First-principles data

| compound | space group | case | method | remark | result | measured |
|---|---|---|---|---|---|---|
| indium monosulfide | R3m, No. 160 | - | PBE+D3 | - | computed electronic band gap 0.7 eV | InS (orthorhombic, Pnnm): band gap 1.9 eV |
| sodium antimonide | Pmm2, No. 25 | pressure: 1 GPa | DFT-PBEsol | doubtful | density of states N(E) averaged over approximately EF ± 0.2 eV 0.208 states/eV per atom; avg. Fermi velocity vF 7.055 10⁵ m/s | - |
| zinc-blende Si0.5Ge0.5 | - | - | DFT-PBE | - | mean atomic volume 22 A^3/atom | - |
| ordered HgS0.5Se0.5 | Cm, No. 8 | (001) in-plane biaxial strain of -1.2% | PET-OMAD-S (machine-learned potential) | - | strain energy 1.358 meV atom⁻¹; mean biaxial stress (tension positive) -0.691 GPa | - |
| CaSrTi2O6 | Amm2, No. 38 | - | DFT-PBE | - | electron effective mass 0.66 m_0 | - |
| Cd2Re2O7 | Fd-3m | - | DFT-PBEsol | - | lattice constant a 10.27 Å; calculated density 8.707 g/cm^3; average distance from each atom to its closest neighbor 2.014 Å | a = 10.223 Å (α-pyrochlore), density 8.82 g/cm³ (pyrochlore, single crystal, pycnometry) |
| Zr2WTiSe8 | - | atomically thin sheet | DFT (LDA) | doubtful: the average over energy may be far from the value at the Fermi level itself, and can even change the other way | density of states N(E) averaged over approximately EF ± 0.2 eV 0.528 states/eV per atom | - |
| titanium disulfide | P-3m1, No. 164 | - | PBE+D3(BJ) | - | mean atomic volume 18 A^3/atom | volume 19.14 Å³/atom (diffraction) |
| Pt3IrAl4 | R3, No. 146 | - | PET-OMat-S (machine-learned potential) | - | Hill shear modulus 74.90 GPa; modulus of elasticity (Hill average) 198.6 GPa; second-order elastic constant C11 289.2 GPa; second-order elastic constant C12 140.5 GPa; second-order elastic constant C13 140.7 GPa; second-order elastic constant C33 287.8 GPa | - |
| hafnium digermanide | Fddd, No. 70 | - | DFT-PBE | - | density of states N(E) averaged over approximately EF ± 0.2 eV 0.341 states/eV per atom | - |
| HfWTi2Si4 | Pm, No. 6 | (001) in-plane biaxial strain of -1.5% | PET-MAD-S 1.6 (machine-learned potential) | - | mean atomic volume 15 A^3/atom | - |
| Ge3Si11 | Imm2 | +1.5% uniaxial strain along [100] | SevenNet-0 (machine-learned potential) | - | mean atomic volume 21 A^3/atom | - |
| Co2PtPd | P4/mmm, No. 123 | - | DFT-PBE | - | calculated density 12.98 g/cm^3; average distance from each atom to its closest neighbor 2.659 Å; lattice constant a 2.681 Å; c-axis lattice parameter 7.463 Å; avg. NN distance at the Co site (12 neighbors) 2.667 Å | - |
| ordered Sn0.5Ge0.5Se | - | atomically thin sheet, +2.4% in-plane biaxial strain | LAK | - | directionally averaged hole effective mass (harmonic mean) 0.298 m_0 | - |
| WVS4 | - | atomically thin sheet, +0.8% in-plane biaxial strain | PBE+SOC | - | work function Φ 5.9 eV | - |
| lanthanum aluminate | Imma, No. 74 | [001] axis strained uniaxially by +1% | MACE-MPA-0+D3(BJ) (machine-learned potential) | - | mean atomic volume 11 A^3/atom | unstrained LaAlO3 (Pm-3m): volume 11.11 Å³/atom (diffraction) |
| CsLiTa2O6 | Fm-3m, No. 225 | - | vdW-DF-cx | - | computed electronic band gap 2.1 eV | - |
| thortveitite-type indium germanate | - | (010) in-plane biaxial strain of +2.4% | mBJ | - | computed direct gap Eg,dir 3.818 eV | unstrained In2Ge2O7 (C2/m): band gap 4.43 eV |
| WRuN2 | Cc, No. 9 | - | DFT-PBEsol | - | calculated density 12.54 g/cm^3; average distance from each atom to its closest neighbor 2.030 Å; lattice constant a 6.121 Å; cell length b 9.783 Å; c-axis lattice parameter 5.653 Å; conventional unit cell angle β 101.6 degrees | - |
| cubic antiperovskite Ni3ZnN | - | - | DFT-PBE | - | min. optical phonon freq. at Γ (imag. as negative) 143.1 1/cm | - |
| Cd2Bi2O7 | C2/m, No. 12 | - | DFT-PBE | - | Hill shear modulus 17.40 GPa; modulus of elasticity (Hill average) 47.55 GPa; Poisson's ratio νH in the Hill approximation 0.366; longitudinal wave velocity of the polycrystalline aggregate 3.560 km/s; S-wave velocity of the polycrystalline material 1.634 km/s; ΘD (elastic) 211.2 K | - |
| 8H-silicon carbide | - | - | DFT (LDA) | - | directionally averaged hole effective mass (harmonic mean) 0.635 m_0 | SiC (4H, P63mc): hole mass 1 m_e (density-of-states) |
| ScVTe4 | P-6m2, No. 187 | - | PBE+D3(BJ) | - | mean atomic volume 26 A^3/atom | - |
| tin disulfide | - | atomically thin sheet, +3% in-plane biaxial strain | DFT (LDA) | - | EA 5.6 eV | - |